DFT results

In experiments on BaSF (C2/m), the volume is 22.68 Å³/atom (293 K, diffraction). monoclinic BaSF in C2/m was studied in PBEsol, where its average volume per atom equals 21.9 Å³ per atom.
cubic Ge6SiO8 in F-43m was studied in HSE06, where its average volume per atom equals 16.2 Å³ per atom.
tetragonal Sn3VTi4 in I4/mmm was studied in PBEsol, where its average volume per atom equals 17.6 Å³ per atom.
Within r2SCAN, hexagonal Ni5Ir in P-62m (-1.5% (0001) biaxial strain) (remark: doubtful) is found to have an average volume per atom of 11.1 Å³ per atom.
As measured, unstrained MoMgN2 (P63/mmc) has a volume of 9.68 Å³/atom (298 K, diffraction). layered hexagonal MoMgN2 (uniaxial strain ∥ [11-20]: -0.5%) was studied in PBEsol, where its average volume per atom equals 9.5 Å³ per atom.
Within PBEsol, orthorhombic IrMo3Ta4 in Pmmm (+1.6% (001) biaxial strain) is found to have an average volume per atom of 16.5 Å³ per atom.
orthorhombic HfTi3C4 in Cmmm was studied in GFN1-xTB (tight binding), where its average volume per atom equals 10.3 Å³ per atom.
rhombohedral InSbO2 in R-3m was studied in MS0, where its average volume per atom equals 16.1 Å³ per atom.
orthorhombic AlGa3PAs3 in Pmm2 (uniaxial strain ∥ [100]: -1.5%) was studied in PBEsol, where its average volume per atom equals 21.9 Å³ per atom.
Experiment gives GeO2 (P42/mnm) a volume of 9.20 Å³/atom (diffraction). Within PBEsol, tetragonal germanium oxide in I4/m is found to have an average volume per atom of 11.5 Å³ per atom.
Ca2ZrTiO6 in P4/mmm was studied in rigid-ion Morse (force field), where its average volume per atom equals 12.8 Å³ per atom.
Experiment gives C10H6Se2 (P-1) at ambient pressure a volume of 12.25 Å³/atom (298 K, diffraction). Within r2SCAN+D3(BJ), triclinic C10H6Se2 in P-1 (P = 1 GPa) is found to have an average volume per atom of 10.9 Å³ per atom.
monoclinic Sc2HfLa6 in C2/m (ordering with C2/m symmetry, 33% of pairs unlike) was studied in SevenNet-0 (machine-learned potential), where its average volume per atom equals 32.2 Å³ per atom.
Within PBEsol, triclinic PtCrF6 in P-1 (spins antiparallel between neighbouring (100) planes) is found to have an average volume per atom of 12.3 Å³ per atom.
antiperovskite AlYb3C in Pm-3m was studied in SevenNet-0 (machine-learned potential), where its average volume per atom equals 25.5 Å³ per atom.
Within rVV10, CS2 in Pnma is found to have an average volume per atom of 25.0 Å³ per atom.
Within HSE06, trigonal In4NSb3 in P3m1 is found to have an average volume per atom of 29.8 Å³ per atom.
orthorhombic Th4N2Sb2SO in C222 was studied in PBEsol, where its average volume per atom equals 22.1 Å³ per atom.
trigonal Hg2PbTe3 in P-3m1 was studied in TM, where its average volume per atom equals 29.2 Å³ per atom.
orthorhombic Zr2SeS in Ama2 was studied in PET-OMat-S (machine-learned potential), where its average volume per atom equals 19.5 Å³ per atom.
Within r2SCAN, tetragonal In2AgAu9 in I4/mmm (ordering with I4/mmm symmetry, 67% of pairs unlike) is found to have an average volume per atom of 18.1 Å³ per atom.
Within PET-OMat-S (machine-learned potential), L21 AlCo2Mn (+1.5% (001) biaxial strain) is found to have an average volume per atom of 11.6 Å³ per atom.
Within PBEsol, tetragonal Ag2Pd5Te in I4mm (uniaxial strain ∥ [001]: -2.4%) is found to have an average volume per atom of 16.0 Å³ per atom.
orthorhombic RhSrBaH5 in Imm2 (uniaxial strain ∥ [100]: -2.4%) was studied in vdW-DF-cx, where its average volume per atom equals 14.4 Å³ per atom.